First-principles data

PbZnO2 in P4mm, sheet, 4 layers
functional: r2SCAN+rVV10
remark: doubtful
electron affinity: 4.16 eV

boron subarsenide (B6As), (0001) face, film thickness 7.9 Å
functional: PBEsol
calculated smallest direct gap: 1.322 eV
observed: B6As (R-3m): smallest direct gap 3.46 eV (film, room-temperature spectroscopic ellipsometry)

ordered RuCl1.5Br1.5 in Amm2, neutral bromine-on-chlorine antisite (site 1 of 2), 32-atom host supercell
functional: rVV10
remark: doubtful
density of states within about 0.4 eV of the Fermi level: 0.599 states/eV per atom

defect stannite ZnIn2Se4 in I-42m, (101) surface, 5.1 Å film
functional: PET-MAD-S 1.6+D3(BJ) (machine-learned potential)
surface energy: 0.49 J/m²

diamond cubic Si, (111) face, film thickness: 12.6 Å, termination: H
functional: revPBE
ionization energy: 4.74 eV

Ga5AlN6 in P3m1
functional: vdW-DF-cx
calculated widest gap near the Fermi level: 2.222 eV
calculated gap between filled and empty levels: 2.222 eV

TaW2Si6 in C2/m, vanadium at the tantalum position, 1 of 5 replaced
functional: r2SCAN+D3(BJ)-ATM
density of states within about 0.4 eV of the Fermi level: 0.220 states/eV per atom

AuIn2Sn2 in C2/m, (001) face, film thickness 19.1 Å
functional: PBE
mean distance to the nearest neighbour: 2.977 Å
distance between the film's outermost nuclei: 17.03 Å
shortest distance between two atoms: 2.907 Å

B2 CuZn, (110) face, film thickness 6.2 Å
functional: PBEsol
remark: doubtful
density of states within about 0.2 eV of the Fermi level: 0.380 states/eV per atom

Si3CGe2 in Imm2, (100) face, film thickness 5.4 Å
functional: PBE
density of states within about 0.2 eV of the Fermi level: 0.391 states/eV per atom

LaHg2 in P6/mmm, (11-20) surface, 12.5 Å film
functional: r2SCAN+D4
work function: 3.90 eV

SbNbS4 in P-6m2
functional: PBE
density of states within about 0.4 eV of the Fermi level: 0.546 states/eV per atom

HgMg3S2Se2 in P3m1, (11-20) surface, 8.3 Å film
functional: HSE06@PBE
calculated smallest direct gap: 2.951 eV

ordered Mg0.5Cd0.5Te in I-42d, (110) face, film thickness 9.1 Å
functional: PET-OMAD-S+D3(BJ) (machine-learned potential)
surface energy: 0.50 J/m²

M'-YTaO4 in P2/c, (010) surface, 11.1 Å film
functional: PBE
surface energy: 0.59 J/m²

face-centered cubic Au, neutral gold interstitial, 27-atom host supercell
functional: PBEsol
remark: doubtful
density of states within about 0.4 eV of the Fermi level: 0.303 states/eV per atom